DFT results

LAK run on ordered MgS0.5Te0.5 (space group R3m, No. 160) finished: volume = 28.2 A^3/atom
rVV10 run on HfZr3S2Se4Te2 (space group Cm) finished: density of electronic states g(E) within roughly 0.4 eV on either side of the Fermi level = 0.173 states/eV per atom, Hill-averaged shear modulus GH = 19.51 GPa, aggregate Young's modulus Y (VRH) = 48.33 GPa, ω_max(Γ) of the simulation cell = 282.7 cm⁻¹, energy relative to the composition-weighted average of Zr2SSe2Te and Hf2SSe2Te in their Pm forms = 1.177 meV per atom, Hill-averaged Poisson ratio = 0.239
revTPSS run on Sc3As2S (space group P-3m1, No. 164) finished: volume = 19.4 A^3/atom
r2SCAN run on La4CuIn3 (space group Pmm2, No. 25), uniaxial strain ε = +1% along [010] finished: volume = 31.1 A^3/atom
PBEsol run on CsRbGeBr4 (space group I4mm) finished: volume = 36.5 A^3/atom
vdW-DF-C09 run on TiInSn (space group Cmcm, No. 63) finished: density of electronic states g(E) within roughly 0.2 eV on either side of the Fermi level = 0.614 states/eV per atom
HSE06 run on Sc2RuAl (space group P4/mmm), at 1.5 GPa finished: density of electronic states g(E) within roughly 0.2 eV on either side of the Fermi level = 0.285 states/eV per atom, ⟨vF⟩ = 6.286 10⁵ m/s
HSE06 run on Y2ScInN4 (space group P4/mmm) finished: theoretical smallest direct gap = 0.853 eV
PBEsol run on ordered Cd0.75Zn0.25Te (space group R3m, No. 160) (remark: doubtful) finished: average electronic part of the relative permittivity = 9.156, mean long-wavelength refractive index = 3.026
evGW0@r2SCAN run on Ca2SnGeS4 (space group P2/m) finished: theoretical smallest direct gap = 1.991 eV
MACE-MPA-0 (machine-learned potential) run on LaNiCuGa (space group R3m) finished: volume = 19.1 A^3/atom
PBEsol run on CSi9 (space group R3m, No. 160) (remark: without LO-TO splitting) finished: maximum zone-center phonon frequency (no LO-TO splitting) = 723 cm⁻¹
MACE-MPA-0 (machine-learned potential) run on Ti6Al3C2N (space group Cm, No. 8), +2.4% equibiaxial strain in (010) (remark: without LO-TO splitting) finished: maximum zone-center phonon frequency (no LO-TO splitting) = 628 cm⁻¹
PBEsol run on Si2CN4 (space group Aea2), +2.25% shear strain between [001] and [100] (remark: without LO-TO splitting) finished: maximum zone-center phonon frequency (no LO-TO splitting) = 2307 cm⁻¹
SevenNet-l3i5 (machine-learned potential) run on Ti3VCN3 (space group Pmm2, No. 25) finished: Hill-averaged shear modulus GH = 134.8 GPa, aggregate Young's modulus Y (VRH) = 347.7 GPa, Hill-averaged Poisson ratio = 0.290, longitudinal sound velocity vl (polycrystalline) = 9.176 km s⁻¹, aggregate shear-wave velocity VS = 4.990 km s⁻¹, θD from elastic constants = 781.6 K
PET-OMat-S (machine-learned potential) run on Mo6Ge2P (space group P-62m, No. 189) finished: lowest optical-branch frequency at the BZ center (negative for an imaginary mode) = 66.63 cm⁻¹
r2SCAN run on CdBi2PbO6 (space group R3, No. 146) finished: lowest optical-branch frequency at the BZ center (negative for an imaginary mode) = 77.85 cm⁻¹
mBEEF run on ditantalum silicide (Ta2Si) (space group P-3m1, No. 164), -3% equibiaxial strain in (10-10) finished: density of electronic states g(E) within roughly 0.2 eV on either side of the Fermi level = 0.393 states/eV per atom, ⟨vF⟩ = 5.663 10⁵ m/s, strain energy per atom = 13.23 meV per atom, mean in-plane stress (negative in compression) = -4.776 GPa
PBEsol run on YScGe2 (space group Amm2, No. 38) finished: resistivity ρ at 300 K = 24.7 uOhm cm
PBEsol run on Rb2PdSe2 (space group Immm, No. 71), constrained to the Cs2PdSe2 lattice (remark: doubtful) finished: static dielectric constant = 12.2
r2SCAN+D3(BJ) run on ordered Ga0.25Al0.75N (space group Cm, No. 8), -1% equibiaxial strain in (001) finished: theoretical VBM–CBM gap = 4.21 eV; vs experiment: Ga0.25Al0.75N (alloy, wurtzite, P63mc): band gap = 5.25 eV (film, 300 K, deep-UV photoluminescence)
PBEsol run on CsK2Br3 (space group P-3m1, No. 164) finished: lowest optical-branch frequency at the BZ center (negative for an imaginary mode) = 45.19 cm⁻¹
SevenNet-l3i5+D3(BJ) (machine-learned potential) run on CsRbLiSb (space group P21/m) (remark: doubtful: it relaxed to a cell whose proportions differ from the given one's by over 8%) finished: E_f = -0.45 eV per atom
rVV10 run on Ru2Co2Ni (space group P2/m, No. 10) (remark: doubtful: it includes the strain energy of another functional's geometry) finished: E_f = 0.18 eV per atom